Computed values

tetragonal potassium aluminium hydride (I4_1/a) | r2SCAN+rVV10 | net magnetization 0.0 μB/atom
PdBi (P213) | r2SCAN meta-GGA | mass density 12.12 g cm⁻³ | formation energy ΔEcp relative to the most competing phases 167 meV atom⁻¹ | cohesion energy 3.32 eV atom⁻¹ | DOS at the Fermi level 0.25 per eV per atom [expt.: PdBi (sobolevskite, P63/mmc): density 11.88 g/cm³ (X-ray density)]
cubic CsLi2AcF6 (Fm-3m) | r2SCAN meta-GGA | formation energy -3.5 eV atom⁻¹
Cu2ZnGeSe4 (I-4) | a calculation of effective masses (r2SCAN on HSE06's structure, without spin-orbit coupling) | average effective mass of holes 0.67 m_e | m*_DOS,e 0.08 m_e | minimum directional electron effective mass 0.08 m_e | heaviest principal electron mass 0.09 m_e | energy separation to the next conduction band at the CBM 1.64 eV | m*_DOS,h 0.88 m_e
BiHg4Se2Cl5 (P21/c) | HSE06 hybrid DFT | computed bandgap 3.1 eV [expt.: band gap 2.53 eV (powder, diffuse reflectance)]
kyawthuite (bismuth antimonate) | vdW-DF-cx | atomic volume 13 Å^3/atom [expt.: volume 12.86 Å³/atom (293 K, diffraction)]
tetragonal LaRu2P2 (I4/mmm) | r2SCAN meta-GGA | electrical resistivity due to phonon scattering at 300 K in the direction of highest conductivity, calculated with r²SCAN 26.54 micro-ohm cm | ratio of the largest to the smallest principal resistivity calculated with r2SCAN 2.47 | ρph(77 K) from Ziman's formula with r2SCAN 8.00 micro-ohm cm | r2SCAN phonon-limited TCR at 300 K 0.36 % per K | Drude transport lifetime τtr at T = 300 K 5.8 fs | unscreened plasma frequency ωp from the r²SCAN functional 4.36 eV
tetragonal FeRh4Ir (P4/mmm) | r2SCAN meta-GGA | r.m.s. velocity on the Fermi surface 3.89 10⁵ m/s
monoclinic Cu2SiS3 | r2SCAN+rVV10 | atomic volume 17 Å^3/atom
orthorhombic ScZr2O5Br (Pmn2_1) | r2SCAN+D4 (remark: without LO-TO splitting) | maximum zone-center phonon frequency (no LO-TO splitting) 726 1/cm
monoclinic AcGaO3 (Cm) | r2SCAN, of the electrons alone, at long wavelengths | birefringence Δn 0.095 | refractive index (RI) 1.982
Cs2LiNbS4 (P-1) | HSE06 hybrid DFT | computed smallest direct band-gap energy Eg,dir 3.50 eV
tetragonal RbSrBi (P4/nmm) | r2SCAN meta-GGA | r2SCAN electronic dielectric constant 6.00
rhombohedral NaAcPo2 (R-3m) | DD-RSH-CAM with spin-orbit coupling | computed difference between the lowest direct and fundamental band gaps (E_dir − Eg) in DD-RSH-CAM 0.35 eV
cubic boron monoarsenide | HSE06 hybrid DFT | net magnetization 0.0 μB/atom
orthorhombic CsBaF3 (Cmcm) | HSE06 hybrid DFT | computed smallest direct band-gap energy Eg,dir 7.96 eV
orthorhombic CsKAu (Pnma) | r2SCAN, from the optical spectrum | ωp,intra 2.02 eV
rhombohedral K2Sn2O3, element: K | PBEsol, harmonic | softest optical mode frequency at q = 0 in GGA-PBEsol (negative if unstable) -73 1/cm | GGA-PBEsol frequency of the top Gamma-point phonon excluding the LO shift 695 1/cm | lowest phonon frequency at cell-doubling q-points (PBEsol, negative if imaginary) -73 1/cm | largest imaginary phonon frequency from PBEsol (shown as negative, 0 if none) -73 1/cm | highest phonon frequency calculated with PBEsol 728 1/cm
tetragonal Mg2Pt3Al (P4/mmm) | r2SCAN meta-GGA | mass density 12.09 g cm⁻³ | cohesion energy 5.00 eV atom⁻¹ | DOS at the Fermi level 0.27 per eV per atom
orthorhombic MgPdGa (Pnma) | r2SCAN meta-GGA | net magnetization 0.0 μB/atom
cubic Ba3AsBr3 (Pm-3m) | r2SCAN+rVV10 | formation energy -2.1 eV atom⁻¹
hexagonal CdWN2 (P6_3/mmc), temperature: 300 | Boltzmann equation in PET-MAD, on a structure that the potential relaxed and DFT didn't | mean LTC at 300 K (phonon Boltzmann equation, machine-learned force field) 28.89 W/(m K) | highest principal lattice thermal conductivity at 300 K from the Peierls–Boltzmann equation with a machine-learned force field 41.22 W/(m K) | MLIP-BTE phonon thermal conductivity at 300 K, minimised over all directions 4.23 W/(m K) | max-to-min anisotropy ratio of the phonon thermal conductivity at 300 K from BTE calculations with a machine-learned force field 9.74 | directionally averaged lattice thermal conductivity κL of the isotopically pure crystal at 300 K from the phonon BTE with an ML potential 30.81 W/(m K) | phonon ⟨Γ/ω⟩ at 300 K (MLIP, BTE) 0.8 %
orthorhombic BiCdO2I (Cmcm) | r2SCAN+rVV10 (remark: without LO-TO splitting) | maximum zone-center phonon frequency (no LO-TO splitting) 552 1/cm
rhombohedral TiVC (R3m) | r2SCAN meta-GGA | atomic volume 12 Å^3/atom
trigonal SnBi (P-3m1) | r2SCAN meta-GGA | mass density 7.32 g cm⁻³ | cohesion energy 2.72 eV atom⁻¹ | DOS at the Fermi level 0.105 per eV per atom
triclinic Hg2WTe2O8 (P-1) | HSE06 hybrid DFT | atomic volume 20 Å^3/atom
tetragonal SbB4As3O16 (I-4) | r2SCAN+rVV10 | atomic volume 12 Å^3/atom
NaPd2Sb (Fm-3m) | DFT (PBEsol) | net magnetization 0.0 μB/atom
hexagonal CaGaGe (P6_3/mmc) | r2SCAN, from the optical spectrum | ωp,intra 2.24 eV
rhombohedral FeAlO3 (R3c) | r2SCAN+U, at 0 K, by one route | spontaneous electric polarisation (Ps) 99.4 μC cm⁻²
Rb2UO4 (I4/mmm), temperature: 300 | r2SCAN meta-GGA | largest principal value of the r2SCAN BTE lattice thermal conductivity tensor at 300 K 4.32 W/(m K) | smallest principal value of the lattice thermal conductivity tensor at 300 K from the Boltzmann transport equation with r²SCAN 1.82 W/(m K) | κL,max/κL,min at 300 K (r2SCAN, BTE) 2.37 | direction-averaged phonon thermal conductivity of the isotopically pure crystal at 300 K from the Boltzmann transport equation with r2SCAN 3.50 W/(m K) | mean fractional phonon linewidth ⟨Γ/ω⟩ at T = 300 K from r²SCAN 3.4 % | r2SCAN coherence fraction κC/(κP + κC) at 300 K 6 %
tetragonal LaRu2Ge2 (I4/mmm) | PET-OMat, Reuss's bound at 300 K (on a structure that the potential relaxed and DFT didn't) | Reuss bulk modulus at 300 K from a machine-learning interatomic potential 112 GPa